DFT results

MACE-MPA-0 (machine-learned potential) run on KLaRu2O6 in P4/mmm finished: volume = 12.8 Å³ per atom
PET-OMat-S (machine-learned potential) run on CsCeO2 in P4/mmm, -1% uniaxial strain along [001] finished: volume = 23.5 Å³ per atom
PET-OMAD-S (machine-learned potential) run on In4BP5 in Cm, under biaxial strain of +2% in the (001) plane finished: volume = 22.5 Å³ per atom
rev-vdW-DF2 run on LuIn3 in Pm-3m, under biaxial strain of -3.6% in the (001) plane finished: volume = 22.8 Å³ per atom [experiment: unstrained LuIn3 (Pm-3m): volume 23.59 Å³/atom (diffraction)]
PBE+U run on CdZnO2 in P3m1, at 5 GPa finished: volume = 13.6 Å³ per atom
PBEsol+D3 run on magnesium sulfide in P63mc, uniaxial strain ε = -0.5% along [1-100] finished: volume = 22.5 Å³ per atom [experiment: unstrained MgS (Fm-3m): volume 17.61 Å³/atom (diffraction)]
DFT (PBEsol) run on MgF2 in P6222 finished: volume = 21.9 Å³ per atom [experiment: MgF2 (P42/mnm): volume 10.88 Å³/atom (diffraction)]
revPBE+D3(BJ) run on zinc selenide in P4/nmm, under biaxial strain of -3% in the (001) plane finished: volume = 20.2 Å³ per atom [experiment: unstrained ZnSe (F-43m): volume 22.55 Å³/atom (diffraction)]
PET-MAD-S 1.6 (machine-learned potential) run on ordered Ge0.5Si0.5C in P3m1, P3m1-type order, 38% pairs of dissimilar atoms finished: volume = 11.1 Å³ per atom
PET-OMat-S (machine-learned potential) run on Ni4AgCuSb2 in Pm finished: volume = 14.4 Å³ per atom
PET-OMat-S+D3(BJ) (machine-learned potential) run on ZnCdBi4O12 in Pm, -1.6% biaxial strain in the (100) plane finished: volume = 13.9 Å³ per atom
DFT (PBE) run on hafnium disulfide in Fd-3m, under biaxial strain of +1% in the (111) plane finished: volume = 23.7 Å³ per atom